| Crystal | Symmetry | Method | Mean atomic volume [Å³ per atom] | expt. |
|---|---|---|---|---|
| β-Zr2O9P2 | - | r2SCAN+rVV10 | 13.2 | volume 13.06 Å³/atom (diffraction) |
| Ga5W2 | P4/mbm, no. 127 | r²SCAN | 15.9 | - |
| Sc3S4 | I4/mmm, no. 139 | r2SCAN+rVV10 | 19.5 | - |
| PbCuSm | P6_3mc, no. 186 | r²SCAN | 23.3 | - |
| Sc4Mg3Cu | Im-3m | r²SCAN | 21.4 | - |
| Al16Ga16As31N | Fmm2, no. 42 | r2SCANh | 22.2 | - |
| TiHf3N2 | C2/m, no. 12 | r²SCAN | 14.7 | - |
| Ho3CBi | Pm-3m, no. 221 | r2SCAN+rVV10 | 22.8 | - |
| zircon-type VScO4 | I4_1/amd, no. 141 | r2SCAN+U | 11.7 | volume 11.79 Å³/atom (296 K, diffraction) |
| ZnPdNd | P-62m, no. 189 | r²SCAN | 20.8 | - |
| CdBa2Te3 | Pnma, no. 62 | r²SCAN | 38.3 | volume 37.20 Å³/atom (293 K, diffraction) |
| Ga3BN4 | Cm, no. 8 | r2SCAN+rVV10 | 9.9 | - |